With DFT (r2SCAN), we obtain for DyFe6Ga6 (space group Immm) (remark: 4f moments left out) a log moment slope with log volume of 1.14 and a hydrostatic bulk modulus of 123 GPa.
Calculations on Ta4W3Cr (space group P4/mmm, no. 123) with DFT (r2SCAN) yield a log moment slope with log volume of 9.11 and a hydrostatic bulk modulus of 232 GPa.
Calculations on GdAl2 (space group Fd-3m, no. 227) with DFT (r2SCAN) yield a log moment slope with log volume of 0.09 and a hydrostatic bulk modulus of 81.5 GPa. In the lab, GdAl2 (Fd-3m) shows a bulk modulus of 75.3 GPa.
With DFT (r2SCAN), we obtain for Mn2Fe3Ga3 (space group Pmmm, no. 47) a log moment slope with log volume of 1.01 and a hydrostatic bulk modulus of 114 GPa.
With DFT (r2SCAN), we obtain for Sr2MnRh4Sn3 (space group P-4m2, no. 115) a log moment slope with log volume of 0.25 and a hydrostatic bulk modulus of 98.5 GPa.
With DFT (r2SCAN), we obtain for Mn3Al5 (space group Cmmm) a log moment slope with log volume of 1.12 and a hydrostatic bulk modulus of 98.8 GPa.
Calculations on Ti6InBi (space group Pm-3, no. 200) with DFT (r2SCAN) yield a log moment slope with log volume of 0.54 and a hydrostatic bulk modulus of 108 GPa.
Calculations on Fe6IrGa (space group R-3m, no. 166) with DFT (r2SCAN) yield a log moment slope with log volume of 0.58 and a hydrostatic bulk modulus of 179 GPa.
Calculations on Ta4MnSi3 (space group I4/mcm, no. 140) with DFT (r2SCAN) yield a log moment slope with log volume of 1.47 and a hydrostatic bulk modulus of 202 GPa.
With DFT (r2SCAN), we obtain for LaCdTl (space group P63/mmc, no. 194) a log moment slope with log volume of -2.52 and a hydrostatic bulk modulus of 50.8 GPa.
Calculations on VCrNiIr (space group Pmmm, no. 47) with DFT (r2SCAN) yield a log moment slope with log volume of 3.08 and a hydrostatic bulk modulus of 206 GPa.
Calculations on Sc5AlSn3 (space group P63/mcm, no. 193) with DFT (r2SCAN) yield a log moment slope with log volume of 2.65 and a hydrostatic bulk modulus of 76.4 GPa.